First-principles data

Crystal  Symmetry  System  Theory  Remark  Result  measured
Hg4LaCd  P4/mmm  -  DFT-r2SCAN  doubtful  average Hg-site bond length (13 nearest neighbors) 3.381 angstrom  -
ScAl3N4  P3m1  under biaxial strain of -3% in the (0001) plane  DD-r2SCANH  -  computed Eg^dir 4.652 eV  -
cubic KTaO3  -  uniaxial [001] strain of +2.4%  GW (G₀W₀@PBE)  -  computed Eg^dir 4.016 eV  unstrained KTaO3 (Pm-3m): smallest direct gap 4.15 eV (295 K, spectroscopic ellipsometry)
Sc2AsPO6  R3m  -  SevenNet-0 (machine-learned potential)  -  atomic volume 14.8 Å³ per atom  -
VGe2  P6222  -  r2SCAN-L  -  heat of formation -0.06 eV atom⁻¹  -
MgScIrSn  F-43m  -  MACE-MPA-0 (machine-learned potential)  -  heat of formation -0.53 eV atom⁻¹  -
RhAsTe  P2_13  -  PET-OMAD-S (machine-learned potential)  -  atomic volume 19.5 Å³ per atom  -
FeNi2HgN  P4/mmm  -  PBEsol+DMFT  -  largest long-lived d-shell local moment in the paramagnetic state 2.144 μ_B; maximum equal-time d-shell moment 2.482 μ_B  -